We ran DFT-r2SCAN on SnSiP2 (I-42d) and found that its density is 3.998 g/cm³, its mean distance to the nearest neighbour is 2.400 Å, its lattice constant a is 6.549 Å, its lattice constant c is 8.087 Å and its mean distance from the Sn site to its 4 nearest neighbours is 2.857 Å. When BiWN3 (R3c) is calculated with DFT-r2SCAN, the density is 10.93 g/cm³, the mean distance to the nearest neighbour is 1.981 Å, the lattice constant a is 5.657 Å, the lattice constant c is 14.30 Å and the mean distance from the Bi site to its 6 nearest neighbours is 2.476 Å. We ran DFT-r2SCAN on BiZn$_2$Rh$_3$ (P-3m1) and found that its density is 11.72 g/cm³, its mean distance to the nearest neighbour is 2.597 Å, its lattice constant a is 4.389 Å, its lattice constant c is 5.507 Å and its mean distance from the Bi site to its 8 nearest neighbours is 2.721 Å. We ran DFT-PBEsol on Pt4In3Ge (I4/mmm) and found that its density is 14.55 g/cm³, its mean distance to the nearest neighbour is 2.792 Å, its lattice constant a is 4.622 Å, its lattice constant c is 12.79 Å and its mean distance from the Ge site to its 8 nearest neighbours is 2.782 Å. We ran DFT-PBEsol on InPtU (P-62m) and found that its density is 14.49 g/cm³, its mean distance to the nearest neighbour is 2.836 Å, its lattice constant a is 7.259 Å, its lattice constant c is 4.128 Å and its mean distance from the In site to its 4 nearest neighbours is 2.760 Å. In experiments on InPtU (P-62m), a = 7.405 Å (Fe2P type). We ran DFT-r2SCAN on Ga$_6$InN$_7$ (R3m) and found that its density is 6.235 g/cm³, its mean distance to the nearest neighbour is 1.955 Å, its lattice constant a is 3.232 Å, its lattice constant c is 55.74 Å and its mean distance from the N site to its 4 nearest neighbours is 1.985 Å. We ran DFT-r2SCAN on SnSc$_2$ (P4/nmm) and found that its density is 4.833 g/cm³, its mean distance to the nearest neighbour is 3.003 Å, its lattice constant a is 4.277 Å, its lattice constant c is 7.835 Å and its mean distance from the Sn site to its 9 nearest neighbours is 3.051 Å. We ran HSE06+D3 on α-CF$_4$ (C2/c) and found that its density is 2.183 g/cm³, its mean distance to the nearest neighbour is 1.326 Å, its β of the conventional cell is 121.0 °, its shortest distance from C to its first shell of neighbours is 1.325 Å and its longest distance from C to its first shell of neighbours is 1.326 Å. When CuGeSe$_2$ (R-3m) is calculated with DFT-r2SCAN, the density is 6.440 g/cm³, the mean distance to the nearest neighbour is 2.641 Å, the lattice constant a is 3.771 Å, the lattice constant c is 36.95 Å and the mean distance from the Cu site to its 6 nearest neighbours is 2.619 Å. We ran DFT-PBEsol on In2CuO4 (I4/mmm) and found that its density is 7.389 g/cm³, its mean distance to the nearest neighbour is 2.060 Å, its lattice constant a is 3.793 Å, its lattice constant c is 11.16 Å and its mean distance from the In site to its 4 nearest neighbours is 2.183 Å. Experimentally, it has a = 3.957, c = 12.08 Å (diffraction). We ran DFT-r2SCAN on RbHg2AlTe4 (I222) and found that its density is 5.576 g/cm³, its mean distance to the nearest neighbour is 2.799 Å, its lattice constant a is 7.242 Å, its lattice constant b is 8.887 Å, its lattice constant c is 9.476 Å and its mean distance from the Al site to its 4 nearest neighbours is 2.638 Å. When Mo3Rh4Ni (Cmm2) is calculated with DFT-r2SCAN, the density is 11.17 g/cm³, the mean distance to the nearest neighbour is 2.616 Å, the lattice constant a is 5.426 Å, the lattice constant b is 7.552 Å, the lattice constant c is 5.501 Å and the mean distance from the Ni site to its 12 nearest neighbours is 2.702 Å. When Ga$_2$InSc$_2$N$_5$ (P-1) (P-1 configuration, 44% heteroatomic pairs) is calculated with DFT-PBEsol, the density is 6.372 g/cm³, the mean distance to the nearest neighbour is 2.127 Å, the lattice constant a is 5.368 Å, the lattice constant b is 5.430 Å and the lattice constant c is 8.179 Å. We ran DFT-PBEsol on CuNi$_2$Rh$_4$Co (P4mm) and found that its density is 11.11 g/cm³, its mean distance to the nearest neighbour is 2.550 Å, its lattice constant a is 2.616 Å, its lattice constant c is 14.23 Å and its mean distance from the Rh site to its 12 nearest neighbours is 2.583 Å. When Pb$_2$Ag$_2$Y (I4/mmm) is calculated with DFT-r2SCAN, the density is 9.444 g/cm³, the mean distance to the nearest neighbour is 2.976 Å, the lattice constant a is 4.362 Å, the lattice constant c is 13.29 Å and the mean distance from the Pb site to its 5 nearest neighbours is 2.878 Å. We ran DFT-HSE06 on CaSiF6 (R-3) (remark: doubtful: the pseudopotential, basis or grid may have caused an error) and found that its density is 2.530 g/cm³. Experimentally, CaSiF6 (phase not stated) has a density of 2.66 g/cm³ (291 K).